Simulation summary

Crystal, Symmetry, Case, Method, Remark, Result, expt.
A-type Lu₂O₃, "P3̄m1, no. 164", "(0001) slab, thickness t = 17.3 Å", PBE+D3(BJ), -, calculated minimum vertical band gap 3.780 eV, "bulk Lu2O3 (cubic, Ia-3): band gap = 5.8 eV"
hcp Li, P63/mmc, "(0001) surface, 5.0 Å film", LDA, -, calculated energy band gap 0.0 eV, "bulk Li (bcc, Im-3m): band gap = 0 eV (a metal, no gap)"
Ni₂Y₂SiTe, "R3m, no. 160", "(112̄0) slab, thickness t = 8.6 Å", PBE, doubtful: the gap is so narrow that the bands may be crossed or inverted, calculated minimum vertical band gap 0.155 eV, -
orthorhombic ZrSrO₃, "Pnma, no. 62", "(001) slab, thickness t = 5.8 Å", PBEsol, -, electron affinity χ 2.0 eV, -
Al₃GaPSb₃, "Cm, no. 8", -, PET-MAD-S 1.6 (machine-learned potential), -, shear modulus (VRH average) 31.49 GPa; VRH Young's modulus 79.52 GPa; Poisson's ratio (Voigt–Reuss–Hill average) 0.263; Vickers hardness (empirical model) 4.755 GPa; longitudinal sound speed in the polycrystalline material 4.814 km s⁻¹; transverse sound velocity v_t of the polycrystalline aggregate 2.732 km s⁻¹, -
Zr₃Te₂S, "R32, no. 155", -, PBE, -, formation energy from the elements -1.0 eV atom⁻¹, -
SnSi₄C₂Ge₃, "Cm, no. 8", -, r2SCAN, -, DOS within ~0.2 eV of E_F 0.054 states/eV per atom, -
Au₃Pd, "Fm3̄m, no. 225", -, PET-MAD-S 1.6 (machine-learned potential), -, formation energy from the elements 0.0 eV atom⁻¹, "Au3Pd (alloy, Fm-3m): formation enthalpy = -32 kJ/mol (298 K, direct reaction calorimetry)"
C40 CrSi₂, "P6₂22, no. 180", "(0001) slab, thickness t = 10.5 Å", PBE, doubtful, work function 4.2 eV, CrSi2 (P6222): work function = 3.9 eV (approximate mid-value of reported values)
ordered Mg₀.₅Zn₀.₅O, "Cm, no. 8", "zinc-site iron (site 2 of 4), doped with 12.5% iron", PBEsol, "doubtful: the moment doesn't fit the electron count, so bands are partly filled on this k-mesh", total magnetic moment per cell 4.26 μ_B; highest spin moment of any atom 3.497 μ_B, -
Al8AsPSb6, Amm2, -, r2SCAN, -, average nearest-neighbor distance around As (CN = 4) 2.507 Å, -
Fe, "Fd3̄m, no. 227", "(001) slab, thickness t = 6.1 Å", PBE, -, work function 4.0 eV, "Fe (Im-3m): work function = 4.4 eV ((001) face, approximate value)"
ordered Hf₁.₅Ti₀.₅N, "Cc, no. 9", "titanium-site tin, sublattice concentration 1/6", r2SCAN, doubtful: it includes the strain energy of another functional's geometry, substitutional energy 3.2 eV, -
CoAgAl2, P4/mmm, "(110) surface, 8.1 Å film", LDA, -, net magnetization 0.0 μ_B/atom, -
ordered WGe₀.₇₅Si₁.₂₅, "Cm, no. 8", "tungsten-site zirconium (site 2 of 4), sublattice concentration 1/12", PBEsol, -, DOS within ~0.4 eV of E_F 0.222 states/eV per atom, -
CeLi₈O₆, "R3̄, no. 148", "neutral vacancy on the lithium sublattice (3-fold site), relative to the pure elements, supercell of 30 atoms", PBEsol, -, formation energy E_f 4.0 eV, -
Fe₂CaPAs, "I4mm, no. 107", "neutral antisite phosphorus on the arsenic sublattice, 25-site supercell", LDA, -, DOS within ~0.4 eV of E_F 0.540 states/eV per atom, -
α-cristobalite SiO2, P41212, "(100) surface, 7.6 Å film", PW91, doubtful: it includes the strain energy of another functional's geometry, specific surface energy 0.6 J/m², "SiO2 (amorphous): mean surface energy = 0.259 J/m² (296 K, heat of solution)"
TaTe2, -, sheet, r2SCAN, doubtful, DOS within ~0.4 eV of E_F 0.700 states/eV per atom, -
Hf₃CN₂, "Fmmm, no. 69", -, PET-MAD-S 1.6 (machine-learned potential), -, V/N 12 A^3/atom, -
Sr₂LiGe₃, "Pnnm, no. 58", -, r2SCAN, -, DOS within ~0.4 eV of E_F 0.203 states/eV per atom, -
SnGe₂SeTe₂, "P3m1, no. 156", "(112̄0) slab, thickness t = 8.4 Å", LAK, -, electron affinity χ 3.9 eV, -
ordered NbAs₀.₅P₀.₅, "Imm2, no. 44", "(010) slab, thickness t = 3.4 Å", PBEsol, -, mean NN distance 2.430 Å; distance between the top and bottom atomic planes of the slab 4.788 Å; minimum distance between any two atoms 2.393 Å, -
FeMnB₈, "P2/m, no. 10", "(110) slab, thickness t = 7.5 Å", LDA, -, work function 5.2 eV, -
Ti₂SiGeN₄O₂, "P1, no. 1", -, MACE-MPA-0+D3(BJ) (machine-learned potential), -, shear modulus (VRH average) 32.58 GPa; VRH Young's modulus 81.10 GPa; highest zone-center phonon frequency of the computed cell 799.8 cm^-1; energy relative to the composition-weighted average of TiGeN₂O and TiSiN₂O in their Cc forms 11.29 meV atom⁻¹; Poisson's ratio (Voigt–Reuss–Hill average) 0.245; longitudinal sound speed in the polycrystalline material 5.475 km s⁻¹, -
Ga₃In₃P₂Sb₄, "Cm, no. 8", -, MACE-MPA-0+D3(BJ) (machine-learned potential), -, shear modulus (VRH average) 22.39 GPa; VRH Young's modulus 59.07 GPa; highest zone-center phonon frequency of the computed cell 329.8 cm^-1, -
rock-salt VC, -, "carbon-site nitrogen, sublattice concentration 1/16", r2SCAN, -, unit cell dimension a 4.146 Å; average bond length at the dopant site (6 nearest neighbors) 2.133 Å; volume change per atom -0.130 %, -
SiC, "P6₃/mmc, no. 194", "(101̄0) slab, thickness t = 10.0 Å", PBE+D3(BJ), doubtful: it includes the strain energy of another functional's geometry, specific surface energy 3.7 J/m², SiC (phase not stated): mean surface energy = 2.8 J/m² (ceramic)
Te2As2S, C2/m, "(010) surface, 3.9 Å film", PET-OMat-S+D3(BJ) (machine-learned potential), -, specific surface energy 0.3 J/m², -
Si₂CGe, "P6₃mc, no. 186", "(101̄0) slab, thickness t = 8.8 Å", PBEsol, -, mean NN distance 2.023 Å; distance between the top and bottom atomic planes of the slab 9.300 Å; minimum distance between any two atoms 1.822 Å, -
cubic CaF₂, -, "neutral hydrogen at an interstitial site, 24-site supercell", PBE, -, total magnetic moment per cell 1 μ_B; highest spin moment of any atom 0.721 μ_B, -
Ni₂Rh₂PtRu, "C2/m, no. 12", -, SevenNet-0 (machine-learned potential), -, formation energy from the elements 0.0 eV atom⁻¹, -